Calculated properties

H3MoW2 (Cmcm, orthorhombic) was studied in HSE06, where its polycrystalline longitudinal sound velocity equals 6.025 km/s, its polycrystalline shear wave velocity equals 3.372 km/s and its θD from elastic constants equals 544.3 K.
Within SCAN, BaCuInSn (R3m) (on the lattice of BaPdInSn) is found to have a DOS near EF (about ±0.2 eV) of 0.449 states/eV per atom and a Fermi velocity averaged over the Fermi surface of 4.009 10⁵ m/s.
ZnPd3Cu4 (Im-3m) was studied in PBEsol, where its DOS near EF (about ±0.4 eV) equals 0.358 states/eV per atom and its ω_max(Γ) of the simulation cell equals 256.7 cm⁻¹.
CrRh (Pmma, orthorhombic) (6 GPa) was studied in PBEsol, where its atomic volume equals 12.1 Å3/atom.
CuGa2Ni (I-4m2, tetragonal) was studied in LDA, where its formation enthalpy equals -0.23 eV/atom.
Within LDA, α-GeS (+1.6% [001] uniaxial strain) (remark: doubtful: it relaxed to a cell whose proportions differ from the given one's by over 8%) is found to have a strain energy of 0.482 meV/atom and a uniaxial stress σ (positive in tension) of 0.518 GPa.
Within GW (G₀W₀@r2SCAN), Y2VPO8 (I-4m2) is found to have a computed VBM–CBM gap of 5.74 eV.
Within HSE06+D3(BJ), HfSnPtSe6 (R3) (+2.4% biaxial strain in the (0001) plane, other dimensions held) is found to have a computed VBM–CBM gap of 0.95 eV.
Experiment gives unstrained MgTe (F-43m) a band gap of 3.6 eV. Within LAK, NaCl-type MgTe ((111) plane strained biaxially by +4.5%) is found to have a computed min. direct gap of 2.186 eV.
Within DD-r2SCANH, AuRbSSe (Pmc2_1, orthorhombic) is found to have a computed VBM–CBM gap of 2.23 eV.
Within MACE-MPA-0 (machine-learned potential), ScPtPdIn (F-43m) is found to have a lowest zone-centre optic mode frequency (negative when imaginary) of 76.70 cm⁻¹.
Within LDA (VWN), C3Nb4Zr2 (P-3m1, trigonal) (constrained to the Ti2Nb4C3 lattice) is found to have a DOS near EF (about ±0.2 eV) of 0.700 states/eV per atom.
FePd5Pt2 (I4/mmm, tetragonal) was studied in PBEsol, where its VRH Poisson's ratio equals 0.340, its polycrystalline longitudinal sound velocity equals 4.831 km/s, its polycrystalline shear wave velocity equals 2.377 km/s and its θD from elastic constants equals 326.6 K.
Within r²SCAN, GeRu3SiZn (I4/mmm, tetragonal) is found to have a formation enthalpy of -0.32 eV/atom.
Al2CaO4 (P2_1/m, monoclinic) was studied in r²SCAN, where its computed VBM–CBM gap equals 5.70 eV.
AgAlOS3Zn2 (Cm, monoclinic) was studied in LDA, where its atomic volume equals 17.2 Å3/atom.